Calculated properties

Ba2CaPd3O6 (#69), Pd-site Ga (site 2 of 2), 1 in 6; HSE; computed largest energy gap near the Fermi level 2.092 eV; computed energy gap between occupied and unoccupied states 2.092 eV; net spin magnetisation per cell 1 Bohr magnetons; max. atomic spin moment m_s 0.695 Bohr magnetons
2H-MoS2 (#194), Mo-site Hf, 12.5% Hf; MS2; computed largest energy gap near the Fermi level 0.322 eV; computed energy gap between occupied and unoccupied states 0.000 eV
Ca8N4Se (#119); r2SCAN+D3(BJ); computed largest energy gap near the Fermi level 0.976 eV; computed energy gap between occupied and unoccupied states 0.976 eV
melilite-type Sr2MnSi2O7, neutral missing Si atom, 48-atom cell; HSE12s (remark: doubtful); computed largest energy gap near the Fermi level 1.404 eV
FrKCl2 (#166); BEEF-vdW; computed largest energy gap near the Fermi level 4.692 eV; computed energy gap between occupied and unoccupied states 4.692 eV
Hf2S3Te, Te-site Sb in a sheet, 1 in 6; HSE; computed largest energy gap near the Fermi level 0.515 eV; computed energy gap between occupied and unoccupied states 0.000 eV
AgBi2Se3Cl (#11); DD-RSH-CAM; computed largest energy gap near the Fermi level 1.127 eV; computed energy gap between occupied and unoccupied states 1.127 eV
Sn2S3Se (#8); HSE; computed largest energy gap near the Fermi level 1.863 eV; computed energy gap between occupied and unoccupied states 1.863 eV
Mg2ZnO3 (#65); DD-PBE0; computed largest energy gap near the Fermi level 5.062 eV; computed energy gap between occupied and unoccupied states 5.062 eV
HgZn7SeTe7 (#6); HSE; computed largest energy gap near the Fermi level 1.450 eV; computed energy gap between occupied and unoccupied states 1.450 eV
MoO3 (#52), O-site Cl (next to 1 Mo), 1 in 24; DFT-LDA; computed largest energy gap near the Fermi level 1.488 eV; computed energy gap between occupied and unoccupied states 0.000 eV [experiment: undoped MoO3 (orthorhombic layered, Pnma): band gap 3.0 eV]
monoclinic MgWO4, Mg-site Sr, 1 in 4; HSE; computed largest energy gap near the Fermi level 4.971 eV; computed energy gap between occupied and unoccupied states 4.971 eV [experiment: undoped MgWO4 (P2/c): band gap 4.95 eV (77 K, excitation threshold of thermally stimulated luminescence)]
rocksaline MgMoN2, Mg-site Sb, 1 in 8; HSE; computed largest energy gap near the Fermi level 0.660 eV; computed energy gap between occupied and unoccupied states 0.000 eV
SrIn2I4 (#12); HSE; computed largest energy gap near the Fermi level 2.821 eV; computed energy gap between occupied and unoccupied states 2.821 eV
InGa3AlN5 (#160); r²SCAN; computed largest energy gap near the Fermi level 1.283 eV; computed energy gap between occupied and unoccupied states 1.283 eV
CaCoAsO4F (#15), neutral Ca antisite on the Co site, 32-atom cell; TPSSh; computed largest energy gap near the Fermi level 3.195 eV; computed energy gap between occupied and unoccupied states 3.195 eV; net spin magnetisation per cell 9 Bohr magnetons; max. atomic spin moment m_s 2.706 Bohr magnetons
Cd3SSe2 (#157), Se-site As (site 2 of 2), 1 in 12; HSE; computed largest energy gap near the Fermi level 1.409 eV; computed energy gap between occupied and unoccupied states 0.000 eV
K2SrNiN6O12 (#202), neutral missing K atom, 44-atom cell; r²SCAN; computed largest energy gap near the Fermi level 1.527 eV; computed energy gap between occupied and unoccupied states 0.000 eV
Sc2S3 (#70), S-site Se (site 2 of 2), 1 in 24; GGA-PBEsol; computed largest energy gap near the Fermi level 0.778 eV; computed energy gap between occupied and unoccupied states 0.778 eV [experiment: undoped Sc2S3 (Fddd): band gap 2.78 eV]
Ca2SnO4 (#55), Ca-site Ba, 1 in 8; r²SCAN; computed largest energy gap near the Fermi level 3.194 eV; computed energy gap between occupied and unoccupied states 3.194 eV [experiment: undoped Ca2SnO4 (Pbam): band gap 5.05 eV]
2H-SnS2 (P-3m1), Sc substituting for Sn, 1 in 9; HSE06+D3(BJ); computed largest energy gap near the Fermi level 1.872 eV; computed energy gap between occupied and unoccupied states 0.000 eV [experiment: undoped SnS2 (P-3m1): band gap 2.14 eV (300 K, optical absorption)]
Tl5Cl3Br2 (C2/m), O substituting for Cl (6-fold site), 11.1% O; GGA-PBEsol; computed largest energy gap near the Fermi level 1.617 eV; computed energy gap between occupied and unoccupied states 0.000 eV
Ti2Sn3S10 (#164), neutral Ti antisite on the Sn site (site 2 of 2), 45-atom cell; DD-RSH-CAM+SOC; computed largest energy gap near the Fermi level 0.945 eV; computed energy gap between occupied and unoccupied states 0.945 eV
Cs3RbCu2As2 (Pm), K substituting for Rb, 1 in 4; WC; computed largest energy gap near the Fermi level 0.793 eV; computed energy gap between occupied and unoccupied states 0.793 eV
HfZr3S6Se2 (#1), neutral Se self-interstitial, 24-atom cell; r2SCAN+D3(BJ)-ATM; computed largest energy gap near the Fermi level 0.800 eV; computed energy gap between occupied and unoccupied states 0.800 eV
ZnPVO5 (#15); r2SCAN+D3(BJ) (remark: doubtful); computed largest energy gap near the Fermi level 1.813 eV
Sr2ZnTe2F2 (#115); optB86b-vdW; computed largest energy gap near the Fermi level 1.758 eV; computed energy gap between occupied and unoccupied states 1.758 eV
La2MoO6 (I41/acd), Pt substituting for Mo, 1 in 4; r2SCAN+rVV10; computed largest energy gap near the Fermi level 0.735 eV; computed energy gap between occupied and unoccupied states 0.395 eV [experiment: La2MoO6 (I41/acd): optical gap 3.65 eV (at an unstated temperature, by reflection spectroscopy, on a powder)]
Mg4CdZn3O8 (#6), neutral missing Zn atom (site 3 of 3), 32-atom cell; DD-RSH-CAM (remark: doubtful); computed largest energy gap near the Fermi level 2.942 eV; computed energy gap between occupied and unoccupied states 2.942 eV
LaH2Cl, sheet; HSE; computed largest energy gap near the Fermi level 3.163 eV; computed energy gap between occupied and unoccupied states 3.163 eV
AuGaSe2 (#84), neutral missing Se atom, 32-atom cell; HSE; computed largest energy gap near the Fermi level 2.642 eV; computed energy gap between occupied and unoccupied states 2.642 eV
HgZn7S6Se2 (#156), neutral missing Se atom (site 2 of 2), 48-atom cell; PBE0-1/3; computed largest energy gap near the Fermi level 3.240 eV; computed energy gap between occupied and unoccupied states 3.240 eV